Computed values

| Formula | Space group | Case | Theory | Result | observed |
|---|---|---|---|---|---|
| cubic perovskite AlLaO<sub>3</sub> | - | - | PBEsol | lattice parameter a 3.775 Å; volumetric mass density 6.600 g/cm^3; mean nearest-neighbour (NN) spacing 2.044 Å; average distance d<sub>avg</sub> from La to the 12 nearest atoms 2.670 Å | a = 3.778 Å (perovskite); AlLaO3 (pseudocubic perovskite, R-3c): density = 6.51 g/cm³ (single crystal, 298 K) |
| ThB2C | R-3m | N substituting for B, 1 in 12 | r2SCAN | lattice parameter a 6.612 Å; c-axis length 11.64 Å; mean separation between the doped site and its nearest neighbour (NN) 1.464 Å; relative variation of the volume per atom -1.259 % | - |
| Cd<sub>5</sub>S<sub>3</sub>Se<sub>2</sub> | Cm | phosphorus atom occupying a selenium lattice site (site 1 of 2), 1 in 6 | PBEsol | lattice parameter a 7.205 Å; b-axis length 4.162 Å; c-axis length 17.30 Å; mean distance between the dopant and its 4 nearest neighbours 2.478 Å; relative variation of the volume per atom -0.887 % | - |
| AlGa<sub>2</sub>N<sub>3</sub> | Immm | zirconium atom occupying a gallium lattice site, 1 in 10 | PBEsol | lattice parameter a 2.985 Å; b-axis length 4.208 Å; c-axis length 9.004 Å; mean distance between the dopant and its 6 nearest neighbours 2.172 Å; relative variation of the volume per atom 4.160 % | - |
| Si<sub>5</sub>Sn<sub>3</sub> | P-43m | - | PBEsol | lattice parameter a 5.849 Å; volumetric mass density 4.121 g/cm^3; mean nearest-neighbour (NN) spacing 2.468 Å; average distance d<sub>avg</sub> from Sn to the 4 nearest atoms 2.580 Å | - |
| Ga<sub>3</sub>InSe<sub>3</sub>Te | P3m1 | - | PBE+D3(BJ) | lattice parameter a 3.921 Å; c-axis length 16.21 Å | - |
| hcp Ni | - | - | PBEsol | lattice parameter a 2.445 Å; c-axis length 4.021 Å | a = 2.5, c = 4.09 Å (α, hcp) |
| In<sub>2</sub>O<sub>3</sub> | R3m | lead atom occupying an indium lattice site (5-fold site), 1 in 14 | r2SCAN | lattice parameter a 3.529 Å; c-axis length 18.94 Å; mean distance between the dopant and its 5 nearest neighbours 2.143 Å; relative variation of the volume per atom 1.457 % | - |
| As<sub>7</sub>GaIn<sub>6</sub> | P1 | - | PBEsol | lattice parameter a 4.262 Å; b-axis length 7.378 Å; c-axis length 12.79 Å | - |
| Cu<sub>2</sub>S<sub>2</sub>Se<sub>2</sub>Te | Fmm2 | - | PBE+D3(BJ) | lattice parameter a 7.605 Å; b-axis length 7.752 Å; c-axis length 10.81 Å; volumetric mass density 4.971 g/cm^3; mean nearest-neighbour (NN) spacing 2.377 Å; mean layer spacing 5.403 Å | - |
| CdS<sub>2</sub>Zn | R3m | gallium atom occupying a zinc lattice site, 1 in 7 | PBEsol | lattice parameter a 3.975 Å; c-axis length 19.55 Å; mean distance between the dopant and its 4 nearest neighbours 2.429 Å; relative variation of the volume per atom 1.586 % | - |
| L10 PtZn | P4/mmm | - | PBE | lattice parameter a 2.875 Å; c-axis length 3.538 Å; volumetric mass density 14.79 g/cm^3; mean nearest-neighbour (NN) spacing 2.695 Å; shortest interatomic distance 2.695 Å | a = 2.864, c = 3.51 Å (diffraction) |
| Al<sub>2</sub>Ga | - | slab cut parallel to the (001) plane, about 9 Å thick ({111} on the underlying cubic axes) | PBE | lattice parameter a 2.966 Å; b-axis length 14.90 Å; mean nearest-neighbour (NN) spacing 2.844 Å; vertical distance between the top and bottom atoms 7.153 Å | - |
| O<sub>2</sub>Sn | P3<sub>1</sub>21 | - | PBEsol | lattice parameter a 5.255 Å; c-axis length 6.265 Å; volumetric mass density 5.011 g/cm^3; mean nearest-neighbour (NN) spacing 1.954 Å; shortest interatomic distance 1.954 Å | O2Sn (P42/mnm): density = 7 g/cm³ (288 to 298 K) |
| famatinite-type AsCu<sub>3</sub>Se<sub>4</sub> | - | antimony atom occupying an arsenic lattice site, 1 in 4 | PBEsol | lattice parameter a 5.561 Å; c-axis length 11.04 Å; mean distance between the dopant and its 4 nearest neighbours 2.604 Å; relative variation of the volume per atom 1.350 % | - |
| Bi<sub>2</sub>O<sub>2</sub>Se | I4/mmm | - | PBEsol | lattice parameter a 3.871 Å; c-axis length 12.14 Å | a = 3.891, c = 12.213 Å (diffraction) |
| HfWCN | P3m1 | - | r2SCAN | lattice parameter a 2.987 Å; c-axis length 5.787 Å | - |
| CdNa<sub>2</sub>Pb | F-43m | bismuth atom occupying a cadmium lattice site, 1 in 8 | r2SCAN | lattice parameter a 7.434 Å; mean distance between the dopant and its 8 nearest neighbours 3.345 Å; relative variation of the volume per atom 2.813 % | - |
| F<sub>2</sub>Mg | Pa-3 | - | PBEsol | lattice parameter a 4.940 Å | - |
| AgBr<sub>2</sub>Cu | P-4m2 | tellurium atom occupying a bromine lattice site, 1 in 16 | PBEsol | lattice parameter a 4.057 Å; c-axis length 6.136 Å; relative variation of the volume per atom 0.854 % | - |
| 4H-CSi | - | aluminum atom occupying a silicon lattice site (site 1 of 2), 1 in 16 | PBE | lattice parameter a 3.100 Å; c-axis length 10.19 Å; mean distance between the dopant and its 4 nearest neighbours 1.985 Å; relative variation of the volume per atom 1.008 % | - |
| Cd<sub>2</sub>MgSe<sub>4</sub>Zn | Amm2 | aluminum atom occupying a magnesium lattice site, 1 in 4 | r2SCAN | lattice parameter a 4.218 Å; b-axis length 8.426 Å; c-axis length 12.01 Å; mean distance between the dopant and its 4 nearest neighbours 2.427 Å; relative variation of the volume per atom 0.461 % | - |
| AsNb<sub>2</sub>P | Imm2 | - | r2SCAN | lattice parameter a 3.378 Å; b-axis length 3.419 Å; c-axis length 11.62 Å | - |
| scheelite-type O<sub>4</sub>VY | - | - | PBE | lattice parameter a 5.066 Å; c-axis length 11.30 Å; volumetric mass density 4.668 g/cm^3; mean nearest-neighbour (NN) spacing 1.843 Å; average distance d<sub>avg</sub> from Y to the 8 nearest atoms 2.385 Å | a = 5.04, c = 11.24 Å (powder, X-ray diffraction); O4VY (I41/amd): density = 4.22 g/cm³ (298 K) |